Calculated properties

We ran the learned potential PET-MAD, at its own relaxed structure and not DFT's on Zn2Ru2O5 (P21/m) and found that its volume in a learned potential, at its own relaxed structure is 11.31 Å³ per atom, its formation energy in a learned potential, at its own relaxed structures is -1.225 eV per atom and its energy above rivals in a learned potential, at its own relaxed structures is 104 meV per atom.
When TiCo5Bi (P3, No. 143) is calculated with the learned potential PET-OMATPES, at its own relaxed structure and not DFT's, the volume in a learned potential, at its own relaxed structure is 14.22 Å³ per atom, the formation energy in a learned potential, at its own relaxed structures is -0.016 eV per atom and the energy above rivals in a learned potential, at its own relaxed structures is 105 meV per atom.
We ran the learned potential PET-MAD, at its own relaxed structure and not DFT's on Ti5Zn5Sn9 (P3, No. 143) and found that its volume in a learned potential, at its own relaxed structure is 23.45 Å³ per atom, its formation energy in a learned potential, at its own relaxed structures is -0.095 eV per atom and its energy above rivals in a learned potential, at its own relaxed structures is 136 meV per atom.
When Zr3Cu5 (Cmce, No. 64) is calculated with the learned potential PET-MAD, at its own relaxed structure and not DFT's, the volume in a learned potential, at its own relaxed structure is 16.04 Å³ per atom, the formation energy in a learned potential, at its own relaxed structures is -0.078 eV per atom and the energy above rivals in a learned potential, at its own relaxed structures is 107 meV per atom.
When SrRh2Te5 (Pmn21, No. 31) is calculated with the learned potential PET-MAD, at its own relaxed structure and not DFT's, the volume in a learned potential, at its own relaxed structure is 30.03 Å³ per atom, the formation energy in a learned potential, at its own relaxed structures is -0.679 eV per atom and the energy above rivals in a learned potential, at its own relaxed structures is 189 meV per atom.
We ran the learned potential PET-MAD, at its own relaxed structure and not DFT's on Mg2Si (P-62m, No. 189) and found that its volume in a learned potential, at its own relaxed structure is 19.38 Å³ per atom, its formation energy in a learned potential, at its own relaxed structures is -0.117 eV per atom and its energy above rivals in a learned potential, at its own relaxed structures is 91 meV per atom. Measurements on Mg2Si (Fm-3m) find a volume of 21.34 Å³/atom (diffraction). Measurements on Mg2Si (cubic, Fm-3m) find a formation enthalpy of -63.59 kJ/mol.
We ran the learned potential PET-OMATPES, at its own relaxed structure and not DFT's on CaNiN2 (P1, No. 1) and found that its volume in a learned potential, at its own relaxed structure is 16.60 Å³ per atom, its formation energy in a learned potential, at its own relaxed structures is -0.415 eV per atom and its energy above rivals in a learned potential, at its own relaxed structures is 140 meV per atom.
When Zr2Ta3Zn2 (Cmmm, No. 65) is calculated with the learned potential PET-MAD, at its own relaxed structure and not DFT's, the volume in a learned potential, at its own relaxed structure is 18.23 Å³ per atom, the formation energy in a learned potential, at its own relaxed structures is -0.082 eV per atom and the energy above rivals in a learned potential, at its own relaxed structures is 111 meV per atom.
We ran the learned potential PET-OMATPES, at its own relaxed structure and not DFT's on cubic CoGe and found that its volume in a learned potential, at its own relaxed structure is 12.04 Å³ per atom, its formation energy in a learned potential, at its own relaxed structures is -0.067 eV per atom and its energy above rivals in a learned potential, at its own relaxed structures is 38 meV per atom.
When Gd8Zr7O26 (P-1, No. 2) is calculated with the learned potential PET-OMATPES, at its own relaxed structure and not DFT's, the volume in a learned potential, at its own relaxed structure is 13.43 Å³ per atom, the formation energy in a learned potential, at its own relaxed structures is -3.718 eV per atom and the energy above rivals in a learned potential, at its own relaxed structures is 58 meV per atom.
When In2RuSe4 (Imma, No. 74) is calculated with the learned potential PET-MAD, at its own relaxed structure and not DFT's, the volume in a learned potential, at its own relaxed structure is 24.36 Å³ per atom, the formation energy in a learned potential, at its own relaxed structures is -0.531 eV per atom and the energy above rivals in a learned potential, at its own relaxed structures is 90 meV per atom.
When HfMo3O8 (P3m1, No. 156) is calculated with the learned potential PET-MAD, at its own relaxed structure and not DFT's, the volume in a learned potential, at its own relaxed structure is 11.49 Å³ per atom, the formation energy in a learned potential, at its own relaxed structures is -2.498 eV per atom and the energy above rivals in a learned potential, at its own relaxed structures is 38 meV per atom.